Computed values

Compound & Space group & System & Theory & Volume [Å³ per atom] & experimental value \\
\hline
wurtzite ZnS & - & -0.75% biaxial strain in the (0001) plane & DFT (PBEsol) & 19.0 & unstrained ZnS (P63mc): volume 19.81 Å³/atom (diffraction) \\
LiScS2 & R-3m & - & MACE-MPA-0 (machine-learned potential) & 17.9 & - \\
rhombohedral LaAlO3 & - & at 9 GPa & SCAN & 10.4 & LaAlO3 (R-3c) at ambient pressure: volume 10.85 Å³/atom (diffraction) \\
calcite CaCO3 & R-3c & - & r2SCAN meta-GGA & 12.3 & volume 12.25 Å³/atom (297 K, diffraction) \\